{"compound": "AlW4", "space_group": "I4/m", "method": "EAM (force field)", "volume [Å³/atom]": 16.4}
{"compound": "NaAgO", "space_group": "Cmme", "method": "HSE06 hybrid DFT", "calculated band gap [eV]": 2.10}
{"compound": "chalcopyrite ZnSiP2", "space_group": "I-42d", "system": "uniaxial [100] strain of +1.6%", "method": "DFT (PBEsol)", "lowest ω_opt(Γ) (< 0 if imaginary) [cm⁻¹]": 100.7, "isotropic average of the lattice thermal conductivity tensor at 300 K [W m-1 K-1]": 25.18, "κ_L (⊥ c, 300 K) [W m-1 K-1]": 24.55, "lattice thermal conductivity in the c direction at 300 K [W m-1 K-1]": 26.42, "isotropic average of the lattice thermal conductivity tensor at 300 K in the absence of isotopic disorder [W m-1 K-1]": 26.06}
{"compound": "HfAgCuIn", "space_group": "F-43m", "method": "OFR2", "formation enthalpy [eV atom⁻¹]": -0.10}
{"compound": "Pb4SnS4Se", "space_group": "R3m", "method": "r2SCAN meta-GGA", "remark": "doubtful", "directional harmonic mean hole mass ⟨1/m_h*⟩⁻¹ [m_0]": 0.124}
{"compound": "CoRh4Al5", "space_group": "P4/m", "method": "LAK", "calculated band gap [eV]": 0.00}
{"compound": "TiMo2GaC2", "space_group": "P63/mmc", "method": "vdW-DF3-opt1", "calculated band gap [eV]": 0.00}
{"compound": "theta-Al2O3", "system": "uniaxial [010] strain of -1%", "experiment": "unstrained Al2O3 (C2/m): volume = 9.37 Å³/atom (diffraction)", "method": "MS-B86bl", "volume [Å³/atom]": 9.5}